First-principles data

tetragonal YMg₂ (#139) | PBEsol | volume: 25.3 Å^3/atom [experimental value: YMg2 (P63/mmc): volume 25.65 Å³/atom (diffraction)]
orthorhombic tridymite (silicon dioxide) (#20), uniaxially strained by +0.8% along [100] | non-SCC DFTB (tight binding) | volume: 14.1 Å^3/atom [experimental value: unstrained SiO2 (C2221): volume 15.08 Å³/atom (diffraction)]
BaMn2As2O (P4/mmm) | PBEsol | volume: 17.7 Å^3/atom
PtAuBi3 (P21/m) | HSE06 | volume: 25.9 Å^3/atom